First-principles data

r2SCAN+rVV10 predicts that Mo$_2$SeTe$_3$ [Pm] (+3% uniaxial strain parallel to [100]) has a volume of 25.3 Å³ per atom.
PET-OMAD-S+D3(BJ) (machine-learned potential) gives Tl$_2$In$_3$P$_3$S$_3$ [Pm] a formation energy of -0.16 eV per atom.
HSE gives AgPtSb [F-43m] (in the CuPtSb lattice) a density of states within about 0.2 eV of the Fermi level of 0.345 states/eV per atom and a mean Fermi velocity of 11.89 10⁵ m/s.
r²SCAN gives SrPbTeO$_6$ [P312] a static dielectric constant of 10.2.
PET-MAD-S 1.6 (machine-learned potential) gives YZn2Al [R-3m] a volume of 19.4 Å³ per atom.
GGA-PBEsol gives beta-TaNO [P21/c] a volume of 10.6 Å³ per atom. In the lab, it shows a volume of 10.66 Å³/atom (diffraction).
r²SCAN predicts that ZnTe [F-43m] (+1.6% uniaxial strain along [111]) has a lowest optical phonon at the zone centre (negative if imaginary) of 170.5 cm⁻¹, a mean electronic relative permittivity of 7.870 and a long-wavelength refractive index (mean over directions) of 2.805. As measured, unstrained ZnTe (cubic, F-43m) has an electronic permittivity of 7.3 (300 K). As measured, unstrained ZnTe (zincblende, F-43m) has a refractive index of 2.7 (300 K).
vdW-DF-C09 predicts that I2Br [C2] (+3% uniaxial strain along [010], other dimensions held) (remark: without LO-TO splitting) has a highest zone-center phonon of 170 cm⁻¹.
r²SCAN gives SrPdBr$_6$ [R-3] (remark: doubtful) a static dielectric constant of 9.1.
GGA-PBEsol gives RaSrMgMoO6 [F-43m] a shear modulus (Hill average) of 77.29 GPa, a Young's modulus (Hill average) of 194.3 GPa, an elastic constant C11 of 222.8 GPa, an elastic constant C12 of 88.60 GPa and an elastic constant C44 of 84.95 GPa.
PET-MAD-S 1.6 (machine-learned potential) predicts that ZnHfN2 [P3m1] (+3% uniaxial strain along [0001]) has a volume of 12.2 Å³ per atom.
HSE gives ZnCdSe$_2$ [Cmmm] a density of 5.099 g/cm³, a mean distance to the nearest neighbour of 2.515 Å, a lattice constant a of 9.948 Å, a lattice constant b of 10.51 Å, a lattice constant c of 4.185 Å and a mean distance from Cd to its 4 nearest neighbours of 2.653 Å.
r²SCAN predicts that Cd$_2$SnSiBi$_4$ [I-4] has a formation energy of 0.13 eV per atom.
PET-OMAD-S (machine-learned potential) predicts that Mg$_3$HgSe$_4$ [P-43m] (remark: without LO-TO splitting) has a highest zone-center phonon of 287 cm⁻¹.
HSE06@PBE predicts that rhombohedral sodium azide has a computed band gap of 5.29 eV.
r²SCAN predicts that Ta$_5$Ru [C2/m] (uniaxial ε_[010] = +3%, ε$_⊥$ = 0) has a density of states within about 0.2 eV of the Fermi level of 0.666 states/eV per atom, an energy relative to the unstrained cell of 15.30 meV/atom and a uniaxial stress, positive in tension of 9.296 GPa.
GGA-PBEsol gives Hf$_2$CN [P6$_3$/mmc] a resistivity from phonons at 300 K (in the basal plane) of 34.80 μΩ cm, a resistivity from phonons at 300 K (along c) of 36.06 μΩ cm, an electron-phonon coupling constant λ of 0.699 and an electrons' mean free path at 300 K of 3.666 nm.
GGA-PBEsol gives HfZr$_5$C [Cm] a density of states within about 0.4 eV of the Fermi level of 0.996 states/eV per atom, a shear modulus (Hill average) of 51.91 GPa, a Young's modulus (Hill average) of 134.6 GPa, a highest zone-centre vibration of the computed cell of 562.2 cm⁻¹, an energy of mixing from Hf6C and Zr6C in the P-31m structure of 0.440 meV/atom and a Poisson's ratio (Hill average) of 0.296.
MS-B86bl predicts that L12 PtPd$_3$ (biaxially strained by -2% in the (001) plane) (remark: doubtful) has a mean Fermi velocity of 2.655 10⁵ m/s.
optB86b-vdW predicts that BaMn$_2$Bi$_2$ [I4/mmm] (at a pressure of 0.5 GPa) has a largest spin moment on one atom of 3.674 μB. In the lab, BaMn2Bi2 (I4/mmm) shows an ordered moment of 3.83 μB (for Mn, at 4 K, by neutron diffraction, on a single crystal).
HSE predicts that BaSrPtGa [R3m] has a computed band gap of 0.00 eV.
LDA predicts that CaCdF$_2$Cl$_2$ [P2/m] has an electron effective mass of 0.46 electron masses.
LAK gives Co2AgSi2 [P4/mbm] (remark: doubtful: it includes the strain energy of another functional's geometry) a formation energy of 0.03 eV per atom.
SevenNet-0 (machine-learned potential) predicts that In$_2$AsN [P4/mmm] has a highest zone-centre vibration of the computed cell of 228.6 cm⁻¹.